Q: What does SCAN give for DyCuGe (space group P63mc)?
A: The unit-cell parameter a is 4.188 Å and the c-axis lattice parameter is 7.194 Å.
As measured, it has a = 4.231, c = 7.179 Å (polycrystal, 300 K, powder XRD).

Task: estimate the RPBE result for Ag2Nb(S2)(P2S6) (space group Pnma, orthorhombic) (remark: it relaxed far from the starting structure).
Answer: formation enthalpy -0.35 eV per atom

Q: What does vdW-DF3-opt2, Reuss's bound, as under hydrostatic pressure give for strontianite (SrCO3) (space group Pnma)?
A: The bulk modulus B_0 is 61 GPa.
When SrCO3 (Pnma) is measured, the bulk modulus is 58 GPa (strontianite, isothermal, pressure derivative assumed 4, DAC compression).

Task: estimate the B3LYP result for strontium hafnium oxide (SrHfO3) (space group Pnma, orthorhombic).
Answer: volume 14.0 Å³ per atom

Task: estimate the PET-OMat (a learned potential that was trained on PBE), at its own relaxed structure and not DFT's result for Heusler Co2TiSn (space group Fm-3m).
Answer: formation enthalpy -0.38 eV per atom
Experimentally, Co2TiSn (Fm-3m) has a formation enthalpy of -154 kJ/mol (powder, 298 K, high-temperature direct synthesis calorimetry).

Task: estimate the MS2 result for lithium nitrate (LiNO3) (space group R-3c, rhombohedral).
Answer: formation enthalpy -0.95 eV per atom
As measured, LiNO3 (R-3c) has a formation enthalpy of -482.2 kJ/mol (298 K).

Q: What does LDA give for Cs2HgSn3S8 (space group P212121)?
A: The theoretical smallest direct band-gap energy E_g,dir is 1.29 eV.
Experimentally, it has a band gap of 2.72 eV (orthorhombic).

Q: What does HSE06 give for Ni3Sn4 (space group C2/m, monoclinic)?
A: The formation enthalpy is -0.26 eV per atom.
In the lab, Ni3Sn4 (C2/m) shows a formation enthalpy of -168 kJ/mol.